MACE-MPA-0 (machine-learned potential) run on RuIrNiSi6 in Imm2, orthorhombic finished: volume per atom = 14.8 Å^3/atom
PET-OMAD-S (machine-learned potential) run on CdPbSSe in R3m, rhombohedral finished: volume per atom = 23.8 Å^3/atom
SevenNet-0 (machine-learned potential) run on cubic tin(IV) oxide in Pa-3, cubic finished: volume per atom = 11.6 Å^3/atom; vs measured: SnO2 (P42/mnm): volume = 11.97 Å³/atom (diffraction)
MACE-MPA-0 (machine-learned potential) run on Cr3Mo3Si2 in R32, rhombohedral finished: volume per atom = 13.2 Å^3/atom
rigid-ion Morse (force field) run on BaSrZr2O6 in Pmn21 finished: volume per atom = 14.5 Å^3/atom
PBE run on zinc-blende GaN in F-43m finished: volume per atom = 11.8 Å^3/atom; vs measured: GaN (P63mc): volume = 11.52 Å³/atom (diffraction)
PET-OMat-S (machine-learned potential) run on Mo3Ge2Si4 in C2/m, monoclinic finished: volume per atom = 14.1 Å^3/atom
PET-OMat-S (machine-learned potential) run on CuAu-ordered AlGaN2 in P-4m2 finished: volume per atom = 11.2 Å^3/atom